Q: What does HSE06 give for magnesium-site copper ($\mathrm{Cu_{Mg}}$) in Mg$_2$CdO$_3$ (I-4m2) (25% Cu-doped)?
A: The calculated widest DOS gap near the Fermi level E$_F$ is 2.329 eV, the calculated electronic gap between occupied and empty levels is 2.329 eV, the M$_{tot}$ per cell is 1 μB and the maximum local spin moment is 0.757 μB.

Task: estimate the optB88-vdW result for Zn$_2$Cd$_3$Te$_5$ (Imm2).
Answer: calculated widest DOS gap near the Fermi level E$_F$ 0.682 eV and calculated electronic gap between occupied and empty levels 0.682 eV
Experiment gives Zn0.40Cd0.60Te (alloy, F-43m) a band gap of 1.84 eV (film, 4.5 K, exciton photoluminescence plus binding energy).

Task: estimate the r2SCANh result for Ga$_5$In$_2$P$_7$ (Imm2).
Answer: calculated widest DOS gap near the Fermi level E$_F$ 2.110 eV and calculated electronic gap between occupied and empty levels 2.110 eV

Q: What does r2SCANh give for a neutral Sn vacancy in TiSnS4 (P-3m1) (24-atom cell)?
A: The calculated widest DOS gap near the Fermi level E$_F$ is 1.076 eV and the calculated electronic gap between occupied and empty levels is 1.076 eV.